Simulation summary

compound, symmetry, case, method, remark, result, experiment
A15 triniobium aluminide, Pm-3n, -, PBE, -, spin magnetic moment μ_S on the niobium atom 0.00 μ_B, -
α-calcium hydride, -, -, r2SCAN+D3, -, heat of formation -0.71 eV per atom, formation enthalpy = -0.6433 eV/atom (298 K)
monoclinic Zn2MoO4(SeO3), P21, -, rev-vdW-DF2, -, a-axis lattice constant 5.164 angstrom; cell length b 8.357 angstrom; cell parameter along the c axis 7.262 angstrom; β 99.07 degrees, -
B2 PdIn, -, -, vdW-DF3-opt2, -, a-axis lattice constant 3.273 angstrom, a = 3.246 Å (CsCl type)
LiI, Fm-3m, -, AM05, -, bulk elastic modulus 19 GPa, "bulk modulus = 17.26 GPa (298 K, isothermal)"
CsCl-type TlBr, Pm-3m, -, PBE0, "of the electrons alone, at long wavelengths", refr. index 2.26; optical birefringence 0.000, refractive index = 2.35 (at 750 nm)
antifluorite diberyllium boride, -, -, RPBE, -, heat of formation 0.04 eV per atom, "formation enthalpy = -16.7 kcal/mol, or -0.241 eV/atom (298 K)"
hcp terbium metal, P63/mmc, -, optB86b-vdW, -, effective isotropic shear modulus μ 24.4 GPa; isotropic Young's modulus 61.3 GPa; Poisson's ratio of a randomly oriented polycrystal 0.257; stiffness matrix element C11 73.6 GPa; stiffness matrix element C12 23.3 GPa; stiffness matrix element C13 25.0 GPa, "shear modulus = 22.9 GPa (hcp), Young's modulus = 57.5 GPa (293 K), Poisson's ratio = 0.255 (alpha, hcp), C11 = 69.24 GPa (α, close-packed hexagonal, single crystal, 300 K), C12 = 24.98 GPa (α, close-packed hexagonal, single crystal, 300 K), C13 = 21.8 GPa (hexagonal, single crystal, 298 K)"
orthorhombic zinc monoarsenide, Pbca, -, r2SCAN+D3, -, heat of formation -0.19 eV per atom, -
Na2Ta4O11, R-3c, on the r2SCAN structure, GLLB-SC, -, calculated minimum vertical gap between the valence and conduction bands 6.10 eV, "smallest direct gap = 4.5 eV (powder, UV-vis diffuse reflectance)"
RbAuI3, C2/m, -, PBE0, -, a-axis lattice constant 13.291 angstrom; cell length b 7.969 angstrom; cell parameter along the c axis 9.340 angstrom; β 115.19 degrees, "a = 13.447, b = 7.873, c = 8.767 Å (single crystal, 200 K, single-crystal X-ray diffraction, on the paper's own axes)"
spinel-type potassium tetracyanocadmate, -, -, r2SCAN+D4, -, atomic volume 23.9 Å³ per atom, volume = 24.06 Å³/atom (diffraction)